Calculated properties

We ran r2SCAN+D3(BJ) on C2H2N6O4 [P2_1/c, No. 14] (at 6 GPa) (remark: doubtful: two programs disagree under rVV10) and found that its m_h* (harmonic average over directions) is 5.000 m_0.

We ran PET-OMat-S (machine-learned potential) on Sc3Fe2Cu6Ni [R-3m] and found that its C44 is 46.97 GPa, its Poisson's ratio (Voigt–Reuss–Hill average) is 0.337, its longitudinal wave velocity of the polycrystalline aggregate is 5.076 km/s, its polycrystalline transverse sound velocity is 2.519 km/s and its Debye temperature Θ_D from the average sound velocity is 347.6 K.

Experimentally, unstrained H3GaNF3 (Aem2) has a volume of 9.14 Å³/atom (diffraction). We ran r2SCAN on H3GaNF3 [Aem2, No. 39] (+0.75% (010) biaxial strain) and found that its volume per atom is 9.0 A^3/atom.

When CaLa3Pd2Si2 [P1, No. 1] is calculated with PBEsol, the volume per atom is 24.7 A^3/atom.

We ran r2SCAN on CuSn2Te3 [Immm, No. 71] ([100] axis strained uniaxially by +2.4%) and found that its volume per atom is 27.9 A^3/atom.

We ran PET-MAD-S 1.6 (machine-learned potential) on Hg4AgAl3 [P4/mmm, No. 123] and found that its volume per atom is 19.6 A^3/atom.

In experiments on TiAg (P4/mmm), the volume is 17.17 Å³/atom (diffraction). When TiAg [I4_1/amd, No. 141] is calculated with r2SCAN, the volume per atom is 17.3 A^3/atom.

We ran r2SCAN on Pb6Hg2TeSSe6 [I4mm, No. 107] and found that its E_form is -0.47 eV/atom.

We ran PBEsol on CoIr5Si3 [I-4m2] and found that its volume per atom is 14.2 A^3/atom.

We ran PBEsol on CsNa2VO4 [I-42m, No. 121] and found that its Voigt–Reuss–Hill shear modulus is 20.27 GPa, its VRH Young's modulus is 52.79 GPa, its C11 is 87.35 GPa, its C12 is 33.19 GPa and its C13 is 27.91 GPa.

When Ir2RhSe8 [P-1, No. 2] is calculated with r2SCAN, the c-axis length is 6.030 Å, the ρ is 8.517 g/cm³, the ⟨d_NN⟩ is 2.465 Å, the shortest Ir–neighbor distance in the first coordination shell is 2.495 Å and the longest Ir–neighbour distance in the first coordination sphere is 2.511 Å.

When LiICl2 [P6_3/mmc, No. 194] is calculated with HSE12, the electron band mass is 0.53 m_0.

We ran LDA (VWN) on Nd2CuO4 [I4/mmm, No. 139] and found that its net magnetic moment μ is 0.80 μ_B/atom.

We ran r2SCAN on MgPt2Si2 [Cmcm, No. 63] and found that its volume per atom is 16.4 A^3/atom.

When SrCaAg2O4 [C2/m] is calculated with HSE06, the volume per atom is 14.6 A^3/atom.

When Eu4Sb2O [I4/mmm, No. 139] (+2.4% (001) biaxial strain) is calculated with PBEsol, the near-E_F spin polarization is 98.31 %, the maximum local spin moment is 6.639 μ_B, the E(ε) − E(0) is 10.05 meV/atom and the average in-plane stress (tensile positive) is 2.539 GPa.

When PdAgZnAl [P4/nmm] is calculated with r2SCAN, the DOS within ~0.4 eV of E_F is 0.250 states/eV per atom.

When Fe2Au5Si [Pbam, No. 55] is calculated with r2SCAN+rVV10 (remark: not the ground state), the calculated energy band gap is 0.00 eV.

We ran PBEsol on a sheet of CdBr2 (+2% uniaxial strain in its plane, at right angles to a shortest lattice vector) (remark: without LO-TO splitting) and found that its maximum zone-center phonon frequency (no LO-TO splitting) is 177 cm⁻¹.

When Sr2YScAg4Zn4 [C2/m, No. 12] is calculated with HSE06, the E_form is -0.27 eV/atom.

When Cd5S2SeTe2 [I4mm, No. 107] is calculated with PET-MAD-S 1.6 (machine-learned potential), the C44 is 16.78 GPa, the Poisson's ratio (Voigt–Reuss–Hill average) is 0.319, the longitudinal wave velocity of the polycrystalline aggregate is 3.457 km/s, the polycrystalline transverse sound velocity is 1.781 km/s and the Debye temperature Θ_D from the average sound velocity is 201.3 K.

When Ca2IrNi3P4 [P-4m2] (at 8 GPa) is calculated with PBEsol, the DOS within ~0.2 eV of E_F is 0.506 states/eV per atom.

We ran r2SCAN on VRhAuZn [I-4m2, No. 119] (in the TaRhAuZn lattice) and found that its calculated energy band gap is 0.00 eV.

When CrZr2NbN4 [I-4m2, No. 119] (moments aligned ferromagnetically) is calculated with LDA (remark: doubtful: it includes the strain energy of another functional's geometry), the E_form is -1.79 eV/atom.

We ran HSE06+D3 on CTe2 [Pbcn, No. 60] (remark: doubtful) and found that its electron band mass is 0.74 m_0.

When Sc2Fe2CSn2 [C2/m] (spins ferromagnetic) is calculated with r2SCAN, the volume per atom is 17.2 A^3/atom.

Experiment gives CaH2 (Pnma) a volume of 12.25 Å³/atom (150 K, diffraction). When CaH2 [Fm-3m, No. 225] is calculated with r2SCAN+D3(BJ), the volume per atom is 13.1 A^3/atom.

When Cs2SiF6 [Fm-3m, No. 225] (-2% (111) biaxial strain) is calculated with sX-LDA, the calculated E_g^dir is 9.406 eV.

We ran PBEsol+U on Mg2MnWO6 [P2_1/c, No. 14] (NM calculation) (remark: doubtful: it includes the strain energy of another functional's geometry) and found that its E − E_FM (FM-initialized reference) is 3499 meV per Mn atom.

We ran LDA on CaLa2Zn6 [P6/mmm] (+1.5% uniaxial strain along [0001]) and found that its DOS within ~0.2 eV of E_F is 0.881 states/eV per atom.

When As2SSe2 [C2/m, No. 12] (at 2 GPa) is calculated with r2SCAN+D3(BJ), the a is 13.11 Å, the unit cell dimension b is 3.654 Å, the c-axis length is 9.187 Å, the ρ is 5.160 g/cm³, the ⟨d_NN⟩ is 2.410 Å and the shortest S–neighbor distance in the first coordination shell is 2.339 Å.

When Pd6Cu2Zn [Fmmm, No. 69] is calculated with r2SCAN, the incompressibility is 174 GPa.